Nb3TaN4 (Pm-3m) by PBEsol (remark: doubtful) -> near-Fermi-level density of states (DOS, window half-width ≈ 0.2 eV) 0.412 states/eV per atom
VSnS2Se2 (P3m1, #156) by LDA -> near-Fermi-level density of states (DOS, window half-width ≈ 0.2 eV) 0.390 states/eV per atom, spin polarization P close to the Fermi level 76.67 %, largest local magnetic moment (spin contribution) 1.383 μ_B
Al4P2NSb (Pmm2, #25) by PBE -> near-Fermi-level density of states (DOS, window half-width ≈ 0.2 eV) 0.108 states/eV per atom
HfZrN2 (Pmmn) by PBEsol -> near-Fermi-level density of states (DOS, window half-width ≈ 0.2 eV) 0.240 states/eV per atom
Ca2TaSnO6 (P4/mmm, #123) by r²SCAN -> near-Fermi-level density of states (DOS, window half-width ≈ 0.2 eV) 0.389 states/eV per atom
VNbO4 (Cmmm, #65) by PBE -> near-Fermi-level density of states (DOS, window half-width ≈ 0.2 eV) 0.561 states/eV per atom, spin polarization P close to the Fermi level 84.56 %, largest local magnetic moment (spin contribution) 1.600 μ_B
HfTiSe4 (P-4m2), at 6 GPa by PBEsol (remark: doubtful) -> near-Fermi-level density of states (DOS, window half-width ≈ 0.2 eV) 0.127 states/eV per atom
RuCuGa4 (Pmmm, #47), +0.75% biaxial strain in the (001) plane by PBE -> near-Fermi-level density of states (DOS, window half-width ≈ 0.2 eV) 0.354 states/eV per atom
AuAgSb (P4/nmm, #129), on the lattice of AuCuSb by PW91 -> near-Fermi-level density of states (DOS, window half-width ≈ 0.2 eV) 0.290 states/eV per atom
Pb3Ge5 (Pm, #6) by PBEsol -> near-Fermi-level density of states (DOS, window half-width ≈ 0.2 eV) 0.303 states/eV per atom
AlB2-type YB2 (P6/mmm), +1.5% uniaxial strain along [1-100] by PBE -> near-Fermi-level density of states (DOS, window half-width ≈ 0.2 eV) 0.311 states/eV per atom, average electron speed at the Fermi level 6.140 10⁵ m/s
Pt2Pd2GeSn (Pmmm, #47) by PBEsol -> near-Fermi-level density of states (DOS, window half-width ≈ 0.2 eV) 0.274 states/eV per atom
Mn3SnC (Pm-3m, #221) by RPBE -> near-Fermi-level density of states (DOS, window half-width ≈ 0.2 eV) 0.722 states/eV per atom, spin polarization P close to the Fermi level -38.99 %, largest local magnetic moment (spin contribution) 1.037 μ_B [measured: ordered moment = 2.5 μB (cubic antiperovskite, for Mn, 6 K, neutron powder diffraction)]
Co4Pt3Pd (Pmmm, #47) by revTPSS -> near-Fermi-level density of states (DOS, window half-width ≈ 0.2 eV) 0.941 states/eV per atom, spin polarization P close to the Fermi level -61.26 %, largest local magnetic moment (spin contribution) 1.905 μ_B
1T-niobium diselenide (P-3m1, #164), -3% biaxial strain in the (0001) plane by LDA -> near-Fermi-level density of states (DOS, window half-width ≈ 0.2 eV) 0.521 states/eV per atom, average electron speed at the Fermi level 5.586 10⁵ m/s
Ge4C (C2/m, #12) by PBEsol -> near-Fermi-level density of states (DOS, window half-width ≈ 0.2 eV) 0.073 states/eV per atom
Cs2LiInI6 (P4/mmm), on the lattice of Cs2LiGaI6 by PBEsol -> near-Fermi-level density of states (DOS, window half-width ≈ 0.2 eV) 0.188 states/eV per atom
Lu (P63/mmc) by WC -> near-Fermi-level density of states (DOS, window half-width ≈ 0.2 eV) 1.608 states/eV per atom
BaTaO3 (Pm-3m, #221), on the lattice of BaPaO3 by AM05 -> near-Fermi-level density of states (DOS, window half-width ≈ 0.2 eV) 0.338 states/eV per atom
CoAgCu (Imm2, #44) by PBEsol -> near-Fermi-level density of states (DOS, window half-width ≈ 0.2 eV) 1.379 states/eV per atom, average electron speed at the Fermi level 2.232 10⁵ m/s, spin polarization P close to the Fermi level -76.76 %, largest local magnetic moment (spin contribution) 1.605 μ_B
ZrVSiGe (Pmm2), +2.4% biaxial strain in the (001) plane by vdW-DF-cx -> near-Fermi-level density of states (DOS, window half-width ≈ 0.2 eV) 0.862 states/eV per atom, E_strained − E_unstrained 13.53 meV/atom, avg. in-plane stress (+ = tension) 5.208 GPa
Cr3ZrCN3 (P3m1, #156) by PBEsol -> near-Fermi-level density of states (DOS, window half-width ≈ 0.2 eV) 0.699 states/eV per atom, spin polarization P close to the Fermi level -8.47 %, largest local magnetic moment (spin contribution) 0.139 μ_B
CuO4I (I-42m, #121) by revPBE+D3(BJ) (remark: doubtful) -> near-Fermi-level density of states (DOS, window half-width ≈ 0.2 eV) 0.285 states/eV per atom
TiMoSe4 (P-6m2, #187), +1.5% uniaxial strain along [0001], other dimensions held by LDA -> near-Fermi-level density of states (DOS, window half-width ≈ 0.2 eV) 0.227 states/eV per atom